First-principles data

* stannite CuZn2InS4, uniaxial strain ε = +0.8% along [110]: DFT (r2SCAN) atomic volume 20.4 Å³/atom
* In3BN2P2 (No. 115): DFT (r2SCAN) atomic volume 16.8 Å³/atom
* HfNbC2 (Pmmn): PET-OMAD-S (machine-learned potential) ΔH_f -0.86 eV per atom
* NbNiSn (No. 216): HSE12s (remark: without LO-TO splitting) maximum zone-center phonon frequency (no LO-TO splitting) 226 cm^-1
* Sr2CuZn (Amm2): PET-MAD-S 1.6 (machine-learned potential) ΔH_f -0.13 eV per atom
* MnCo2Sn (Fm-3m), +3% uniaxial strain along [110]: r²SCAN+rVV10 atomic volume 13.2 Å³/atom [experimental value: unstrained MnCo2Sn (Fm-3m): volume 13.57 Å³/atom (diffraction)]
* LaInCu2O4 (No. 164): evGW0@PBEsol calculated energy gap 1.62 eV
* Mg2YZn4 (No. 139): HSEsol+SOC calculated energy gap 0.00 eV
* CdZn4S2Te3 (Cm): WC average electron effective mass 0.09 mₑ
* NaGeSb (No. 156): DFT-PBEsol (remark: without LO-TO splitting) maximum zone-center phonon frequency (no LO-TO splitting) 222 cm^-1
* CaSnCl4 (C2/m): hybrid DFT (HSE06) calculated energy gap 3.82 eV
* La4O (No. 221), -2.4% (110) biaxial strain, out-of-plane dimension fixed: TM mean density of states in a window of roughly ±0.2 eV centred on E_F 1.038 states/eV per atom, energy difference ΔE with respect to the unstrained lattice 13.79 meV/atom, average in-plane stress (σ_xx + σ_yy)/2 (tensile > 0) -3.285 GPa
* KYIn2I3Cl3 (No. 1): r²SCANh calculated energy gap 3.78 eV
* TiPd2Cd (No. 123): DFT-PBEsol ΔH_f -0.52 eV per atom
* Ti6InPb (No. 200): DFT (r2SCAN) calculated energy gap 0.00 eV
* K2Mg2SbBi (No. 99): PBEsol+D3(BJ) calculated energy gap 0.84 eV
* ZnN6 (No. 14), +2% (001) biaxial strain, out-of-plane dimension fixed: rVV10 lowest optical phonon frequency at Γ (imaginary shown as negative) 25.62 cm^-1
* Hf4RhZn (No. 123): MACE-MPA-0 (machine-learned potential) Hill-averaged shear modulus G_H 51.21 GPa, aggregate Young's modulus Y (VRH) 137.1 GPa, c11 216.2 GPa, c12 96.99 GPa, c13 121.5 GPa, c33 162.2 GPa
* LuGa2Ge2 (No. 139): r²SCAN+D3(BJ)-ATM atomic volume 19.7 Å³/atom
* CsK2P (No. 225), lattice fixed to that of RbK2P: DFT-PBEsol (remark: without LO-TO splitting) maximum zone-center phonon frequency (no LO-TO splitting) 135 cm^-1
* BaZrAsPO8 (No. 8): DSH calculated lowest direct band-gap energy E_dir 8.251 eV
* Na2ClBr (No. 115): DFT-PBEsol max. Γ phonon freq. (computed cell) 198.3 cm^-1
* Pt2CuLi (No. 47): DFT-PBEsol calculated energy gap 0.00 eV
* Pt3Cu2 (No. 166), under 8 GPa: hybrid DFT (HSE06) atomic volume 13.6 Å³/atom
* α-tin, sheared by +6.75% between the [110] and [001] axes: GFN1-xTB (tight binding) energy difference ΔE with respect to the unstrained lattice 12.75 meV/atom, shearing stress 1.557 GPa
* TaZrCN (P63mc), on the lattice of TaNbCN: DFT-PBEsol mean density of states in a window of roughly ±0.2 eV centred on E_F 0.243 states/eV per atom
* HfTiWPd (P4mm): DFT-PBEsol lowest optical phonon frequency at Γ (imaginary shown as negative) 115.7 cm^-1, ρ_ab (phonon-limited, 300 K) 15.91 μΩ-cm, phonon-limited resistivity along the c axis at room temperature 25.02 μΩ-cm, electron-phonon coupling constant λ 0.369, electron mean free path at room temperature 7.048 nm
* Be2Si2PSb3 (No. 5): PBEsol0+SOC calculated lowest direct band-gap energy E_dir 1.687 eV
* HfS3 (hafnium trisulfide) (No. 11): PET-OMat-S+D3(BJ) (machine-learned potential) atomic volume 19.8 Å³/atom
* Ti2C (P-3m1): WC (remark: doubtful: it includes the strain energy of another functional's geometry) ΔH_f -0.67 eV per atom
* NbCo5 (F-43m), at 6 GPa: DFT (r2SCAN) unit-cell parameter a 6.543 angstrom, crystallographic density D_x 9.188 g/cm^3, mean nearest-neighbour (NN) spacing 2.438 angstrom, average distance from the Co site to its first coordination shell 2.485 angstrom
* Nb2WCN2 (No. 38), sheared by +4.5% between the [010] and [001] axes: HSE12+SOC mean density of states in a window of roughly ±0.2 eV centred on E_F 0.054 states/eV per atom, energy difference ΔE with respect to the unstrained lattice 16.19 meV/atom, shearing stress 10.95 GPa